Calculated properties

We ran HLE17 on tetragonal Bi2OS2 in P4/nmm, no. 129 ((110) plane strained biaxially by -3%) and found that its theoretical minimum vertical band gap is 1.232 eV. In experiments on unstrained Bi2OS2 (tetragonal layered, CeOBiS2 type, P4/nmm), the band gap is 0.99 eV (powder, diffuse reflectance).

When cubic TiMn2Ga in Fm-3m, no. 225 ((001) plane strained biaxially by -2.4%) is calculated with MGGAC (remark: doubtful), the DOS within ~0.2 eV of EF is 0.711 states/eV per atom, the average vF is 4.089 10⁵ m/s, the spin polarisation near the Fermi level is -29.78 % and the highest spin magnetic moment among all atomic sites is 3.322 Bohr magnetons.

We ran DFT-r2SCAN on tetragonal MgLi2SnSe4 in I-4, no. 82 and found that its theoretical bandgap energy is 2.30 eV. Experiment gives MgLi2SnSe4 (orthorhombic diamond-like, Pmn21) a band gap of 2.62 eV (powder, 300 K, UV-vis-NIR diffuse reflectance).

We ran SOGGA11 on hexagonal ZnMoN2 in P63/mmc, no. 194 (remark: without LO-TO splitting) and found that its top zone-centre optical mode is 734 cm⁻¹.